Formula  Space group  Case  Functional  Remark  Theoretical Eg (direct) [eV]  experiment
NaLiTaNbO6  R3  -1% biaxial strain in the (10-10) plane  PBE0@PBE  -  5.777  -
monoclinic Hg3PbTe4  Cm, no. 8  -  DFT-PBEsol  -  0.647  -
tetragonal MgO2Sn  P4/nmm, no. 129  -  rev-vdW-DF2  -  1.849  -
ZB gallium arsenide  -  -  DFT-r2SCAN  -  0.945  band gap 1.4 eV (cubic, 298 K)
orthorhombic GeO4Si  Cmmm, no. 65  -  GLLB-SC  -  4.925  -
hexagonal cesium magnesium chloride  P6_3/mmc, no. 194  -  HSE03  -  6.207  band gap 8.5 eV
cubic indium phosphide  F-43m, no. 216  -  GW (G0W0 from PBE)  -  1.089  band gap 1.35 eV (sphalerite, at Γ)
trigonal CdSe2Zn  P3m1, no. 156  +3.6% biaxial strain in the (0001) plane  DFT-r2SCAN  -  1.145  unstrained CdSe2Zn (alloy, F-43m): band gap 2.1 eV (experimental value quoted from Adachi's 2009 compilation)
orthorhombic AlGa2N3  Immm, no. 71  -3% uniaxial strain along [100], other dimensions held  TASK  -  2.876  AlGa2N3 (alloy, P63mc): band gap 4.09 eV (film, photoluminescence peak)
monoclinic Al4In2NP5  Cm, no. 8  -0.75% uniaxial strain along [100]  AM05  doubtful: the gap is so narrow that the bands may be crossed or inverted  0.018  -
monoclinic aluminium phosphate  P2_1, no. 4  +3% biaxial strain in the (010) plane, other dimensions held  PBE+D4  -  5.358  -
tetragonal spinel lithium zinc niobate  -  -  PBE0  -  6.547  -
33R-silicon carbide  -  +1.6% uniaxial strain along [0001]  DFT-r2SCAN  -  3.549  unstrained SiC (cubic, F-43m): smallest direct gap 6.0 eV (300 K)
hexagonal cesium magnesium iodide  P6_3/mmc, no. 194  -  DFT-HSE06  -  4.278  band gap 4.8 eV (CsNiCl3 type, approximate value)
rhombohedral In6O12W  R-3, no. 148  -  SCAN  -  2.698  -
emplectite (BiCuS2)  -  -  DFT-PBEsol  -  0.659  band gap 1.65 eV
CaSiO3  R-3c  -  HSE06@PBE  -  5.659  -
BaZrO2Cl2  P4mm  at 4 GPa  GLLB-SC  -  4.554  -
cubic LAO  Pm-3m, no. 221  +1.2% biaxial strain in the (111) plane  GW (G0W0 from PBE)  -  4.843  unstrained LaAlO3 (perovskite, R-3c): band gap 5.6 eV
monoclinic GeN8Si2Sn3  Pm, no. 6  -  HSE06@PBE  -  2.719  -
monoclinic Al2In2S3Se  Pm, no. 6  +1.5% biaxial strain in the (010) plane, other dimensions held  DFT (LDA)  -  1.798  -
tetragonal AlCu2InS4  I-4, no. 82  -  PBE+D3  -  0.684  -
monoclinic GeN4Si2  Cc, no. 9  +0.8% uniaxial strain along [100]  DFT-PBE  -  3.315  -
BaPbZr2O6  Cm  -  HSE06@PBE  -  5.128  -
rock-salt lithium chloride  -  -  HSE06@PBE  -  7.764  optical gap 8.6 eV (lowest absorption peak)
LiTaTeO6  Imma  -  DFT-r2SCAN  -  3.699  -
Au2AlGaSe2Te2  -  sheet  PBE+D3(BJ)  -  0.589  -
hexagonal MoS4W  P-6m2, no. 187  +0.5% biaxial strain in the (0001) plane  PBE+D3(BJ)  -  1.488  unstrained Mo0.5W0.5S2 (alloy, P63/mmc): smallest direct gap 1.86 eV (300 K, A exciton transition energy, exciton binding not added)
thortveitite (scandium disilicate)  -  -  PBEsol0  -  7.233  -
tetragonal tungsten(VI) oxide  P-42_1m, no. 113  -  DFT-r2SCAN  -  1.513  WO3 (P21/c): smallest direct gap 3.5 eV (direct optical gap, photoelectrochemical)
trigonal CdHgSe2  P3m1, no. 156  on the lattice of CdHgS2  TASK  -  1.016  -
rhombohedral ClO3Rb  R3m, no. 160  +1.6% uniaxial strain along [1-100], other dimensions held  PBE0  -  7.784  -